In the lab, undoped YTaO4 (C2/c) shows a band gap of 5.0 eV (transmittance). With evGW0@r²SCAN, we obtain for a Mn atom occupying a Ta lattice site in M-YTaO₄ (C2/c) (1 in 4) a calculated widest gap near the Fermi level of 3.531 eV and a calculated gap between filled and empty levels of 3.531 eV. Calculations on the (001) surface of Fe8Al2Si (C2/m) (10.6 Å film) with GGA-PBEsol yield a mean distance to the nearest neighbour of 2.340 Å, a distance between the film's outermost nuclei of 9.670 Å and a shortest distance between two atoms of 2.277 Å. Calculations on the (010) surface of Hf6CN5 (Cmmm) (20.4 Å film) with r²SCAN yield a surface energy of 1.49 J/m². With HSE, we obtain for the (001) surface plane of ordered Sn₀.₅Ge₀.₅ (Pmma) (6.2 Å film, hydrogen-capped) an electron affinity of 3.94 eV.